HfSnS2Se2 (Pm)
functional: HSE
remark: doubtful: the gap is so narrow that the bands may be crossed or inverted
computed E_gap: 0.12 eV

Al2GaP2As (P3m1), (11-20) surface, 7.8 Å film
functional: HSE06@PBE
computed E_gap: 1.88 eV

GeSb2Se2Te2 (R3m), neutral Te vacancy (next to 3 Ge and 3 Sb), 28-atom cell, from the pure elements
functional: MACE-MPA-0 (machine-learned potential)
remark: doubtful: it includes the strain energy of another functional's geometry
energy of formation: 1.10 eV

CdSr(110) surface (Pm-3m), slab thickness = 16.9 Å
functional: WC
E_vac − EF: 2.87 eV

zinc-blende GaAs(110) surface, slab thickness = 8.1 Å
functional: HSE06@PBE
computed minimum direct band gap: 1.701 eV
measured: bulk GaAs (sphalerite, F-43m): band gap = 1.42 eV (298 K)

LiNa3BrCl3 (R3m)
functional: GGA-PBE
aggregate shear-wave velocity VS: 1.461 km/s
ΘD (elastic): 160.0 K

AuCoGe2(100) surface (Pmn21), slab thickness = 3.6 Å
functional: MACE-MPA-0 (machine-learned potential)
surface energy σ: 0.72 J/m²

C54 TiGe2(100) surface, slab thickness = 3.7 Å
functional: r²SCAN
E_vac − EF: 4.07 eV

AlInScN3 (P-3m1)
functional: r²SCAN
a: 3.126 angstrom
lattice constant c: 15.27 angstrom

AlN, two-dimensional structure
functional: rSCAN
IP: 5.61 eV

BiSbSeTe2 (P21/m), two-dimensional structure, 1L nanosheet
functional: PBE+D3
remark: doubtful
harmonic mean of the directional hole effective masses: 0.768 m_0

Sn2TiS6, two-dimensional structure
functional: SCAN
IP: 6.79 eV

Zn2SSe (P3m1), aluminum atom occupying a zinc lattice site (next to 1 S and 3 Se), substitution level 1/18
functional: r²SCAN
computed largest energy gap near the Fermi level: 2.136 eV
computed energy gap between occupied and unoccupied states: 0.000 eV

B2 NiBe
functional: LDA
remark: doubtful: it includes the strain energy of another functional's geometry
E_f: -0.49 eV per atom

Co2SrAs2(101) surface (I4/mmm), slab thickness = 7.4 Å
functional: MACE-MPA-0 (machine-learned potential)
surface energy σ: 0.94 J/m²

diamond-cubic Ge (Fd-3m), (001) surface, 5.7 Å film, hydrogen-capped
functional: LDA
electron affinity χ: 3.27 eV

LiMgN (Pnma), neutral Mg-on-Li antisite, 24-atom cell, from the pure elements
functional: r²SCAN
remark: doubtful: it includes the strain energy of another functional's geometry
energy of formation: 2.11 eV

In3AlAs4 (P-43m)
functional: PW91
cell volume per atom: 27.8 Å³ per atom

HfSiC2(11-20) surface (R3m), slab thickness = 8.2 Å
functional: HSE06@PBE
IP: 4.18 eV

SnGeSi8 (P1)
functional: GGA-PBEsol
remark: doubtful
static k value: 14.7

H2CoO2 (P-3m1)
functional: rev-vdW-DF2
cell volume per atom: 7.7 Å³ per atom

SnGe2S4O2 (P1)
functional: GGA-PBE
conduction-band effective mass: 0.41 m_0

α-TiCl3, two-dimensional structure, 1L nanosheet
functional: LDA
density of states within about 0.2 eV of the Fermi energy: 0.691 states/eV per atom
spin polarization near the Fermi level: 96.25 %
highest spin moment of any atom: 0.784 μB

BiF3 (Pnma)
functional: GGA-PBE
a: 6.553 angstrom
cell parameter along the b axis: 7.116 angstrom
lattice constant c: 5.105 angstrom
ρ: 7.420 g/cm^3
average distance from each atom to its closest neighbor: 2.328 angstrom
minimum distance between any two atoms: 2.264 angstrom
measured: a = 6.56, b = 7.017, c = 4.845 Å (powder XRD, on the paper's own axes); BiF3 (phase not stated): density = 8.3 g/cm³

NiPdGe2 (Pmn21)
functional: GGA-PBE
density of states within about 0.4 eV of the Fermi energy: 0.319 states/eV per atom

Ag4SrSb2 (R-3m)
functional: r²SCAN
density of states within about 0.4 eV of the Fermi energy: 0.127 states/eV per atom

SnPtCdLi (F-43m)
functional: r2SCAN+rVV10
remark: doubtful: it includes the strain energy of another functional's geometry
E_f: -0.51 eV per atom

Si4CGe3 (Amm2), neutral carbon vacancy, calculated in a cell of 32 atoms
functional: GFN1-xTB (tight binding)
density of states within about 0.4 eV of the Fermi energy: 0.316 states/eV per atom

MnBa2O3(001) surface (C2/c), slab thickness = 19.0 Å
functional: HSE03
remark: not the ground state
IP: 3.02 eV

Ga3AsSb2(11-20) surface (P3m1), slab thickness = 4.2 Å
functional: GGA-PBE
electron affinity χ: 3.79 eV

β-Si3N4 (P63/m), neutral Li interstitial, 28-atom cell, Si-rich
functional: MACE-MPA-0 (machine-learned potential)
energy of formation: -0.91 eV

3R-GaSe, two-dimensional structure, 1L nanosheet
functional: LDA
cleavage energy: 0.15 J/m²